First-principles data

With MACE-MPA-0 (machine-learned potential), we obtain for CaCs2S2O8 [R-3m] (remark: without LO-TO splitting) a highest phonon wavenumber at q = 0 (without LO–TO splitting) of 1127 cm-1.
Calculations on ZnSr2NAs [P21/m] with PET-OMat-S (machine-learned potential) (remark: without LO-TO splitting) yield a highest phonon wavenumber at q = 0 (without LO–TO splitting) of 571 cm-1.
With r2SCAN+D3(BJ), we obtain for pyrite-type SiN2 (+1.5% uniaxial deformation along [110], cell otherwise fixed) (remark: without LO-TO splitting) a highest phonon wavenumber at q = 0 (without LO–TO splitting) of 1021 cm-1.
Calculations on MgCdSeS [I41md] with PBEsol (remark: without LO-TO splitting) yield a highest phonon wavenumber at q = 0 (without LO–TO splitting) of 266 cm-1.
Calculations on the Sr-Pt-In compound SrPt4In [F-43m] with PBEsol (remark: without LO-TO splitting) yield a highest phonon wavenumber at q = 0 (without LO–TO splitting) of 223 cm-1.
With rVV10, we obtain for tin telluride (SnTe) [Pnma] (-3% biaxial strain parallel to (100), zero out-of-plane strain) (remark: without LO-TO splitting) a highest phonon wavenumber at q = 0 (without LO–TO splitting) of 124 cm-1.
With SevenNet-l3i5 (machine-learned potential), we obtain for the Fe-Ni compound Fe7Ni [R-3m] (remark: without LO-TO splitting) a highest phonon wavenumber at q = 0 (without LO–TO splitting) of 258 cm-1.
With r2SCAN, we obtain for the Cr-Ru compound Cr5Ru3 [P4/mmm] (remark: without LO-TO splitting) a highest phonon wavenumber at q = 0 (without LO–TO splitting) of 336 cm-1.
With PBEsol, we obtain for Ga2CaP2O7 [R32] (remark: without LO-TO splitting) a highest phonon wavenumber at q = 0 (without LO–TO splitting) of 990 cm-1.
Calculations on zirconium oxide (ZrO2) [P42/nmc] (+4.5% [100]/[001] shear strain) with PBEsol (remark: without LO-TO splitting) yield a highest phonon wavenumber at q = 0 (without LO–TO splitting) of 643 cm-1. In experiments on unstrained ZrO2 (tetragonal, P42/nmc), the highest zone-centre phonon is 648 cm⁻¹ (powder, Raman spectroscopy).
Calculations on Al7P6Sb [R3m] with r2SCAN (remark: without LO-TO splitting) yield a highest phonon wavenumber at q = 0 (without LO–TO splitting) of 474 cm-1.
With r2SCAN, we obtain for CdPbSrO2ICl [Cm] (fixed CaPbCdO2ICl cell) (remark: without LO-TO splitting) a highest phonon wavenumber at q = 0 (without LO–TO splitting) of 491 cm-1.